Computed values

Measurements on CaCl2 (Pnnm) find a volume of 28.09 Å³/atom (diffraction). We ran PBE+D3(BJ) on CaCl<sub>2</sub> in No. 166 and found that its volume is 27.2 Å³/atom. We ran EAM (force field) on Fe<sub>3</sub>Co<sub>2</sub>Cu<sub>7</sub> in No. 115 (16 GPa) and found that its volume is 10.7 Å³/atom. We ran PBE on ordered Hf<sub>0.5</sub>Ti<sub>0.5</sub>VO<sub>4</sub> in No. 35 and found that its volume is 10.9 Å³/atom. In the lab, unstrained V2O5 (Pmmn) shows a volume of 12.65 Å³/atom (diffraction). When V<sub>2</sub>O<sub>5</sub> in No. 59 (uniaxially strained by +1% along [100]) is calculated with PET-OMAD-S (machine-learned potential) (remark: doubtful: it relaxed to a cell whose proportions differ from the given one's by over 8%), the volume is 12.9 Å³/atom. When Si5C3Ge2 in Imm2 (at 1.5 GPa) is calculated with PBE, the volume is 14.8 Å³/atom. When LaAlH<sub>6</sub> in No. 166 (under biaxial strain of +0.5% in the (0001) plane) is calculated with MACE-MPA-0+D3(BJ) (machine-learned potential), the volume is 9.5 Å³/atom. Measurements on unstrained MoTe2 (P63/mmc) find a volume of 24.96 Å³/atom (diffraction). When hexagonal MoTe<sub>2</sub> (under biaxial strain of -1% in the (0001) plane) is calculated with LDA, the volume is 24.4 Å³/atom. When Lu<sub>2</sub>CoZn<sub>4</sub>Pb<sub>4</sub> in No. 25 is calculated with PBE, the volume is 21.9 Å³/atom. When Nb4CN3 in P-3m1 (+0.5% uniaxial strain along [0001]) is calculated with PBEsol, the volume is 10.8 Å³/atom. Experiment gives unstrained SiO2 (P41212) a volume of 14.27 Å³/atom (296 K, diffraction). When α-cristobalite SiO<sub>2</sub> in No. 92 (uniaxially strained by +1.2% along [100]) is calculated with PET-MAD-S 1.6+D3(BJ) (machine-learned potential), the volume is 13.9 Å³/atom. When Ba<sub>2</sub>HgGa<sub>2</sub>O<sub>6</sub> in No. 166 is calculated with PBEsol, the volume is 17.0 Å³/atom. Experimentally, LuAu (Pm-3m) has a volume of 21.35 Å³/atom (diffraction). When B2 LuAu in No. 221 is calculated with r2SCAN, the volume is 21.5 Å³/atom. We ran PBE on Li<sub>2</sub>PbO<sub>3</sub> in No. 15 and found that its volume is 11.4 Å³/atom. When WMo<sub>7</sub>Ir<sub>5</sub>Pt<sub>3</sub> in No. 6 (uniaxially strained by -1% along [001]) is calculated with r2SCAN+rVV10, the volume is 14.8 Å³/atom. We ran PBE+U on GdFe<sub>2</sub>BC in No. 63 and found that its volume is 11.9 Å³/atom. When Mo<sub>3</sub>Fe<sub>3</sub>Sn<sub>2</sub> in No. 166 is calculated with MACE-MPA-0 (machine-learned potential), the volume is 14.9 Å³/atom.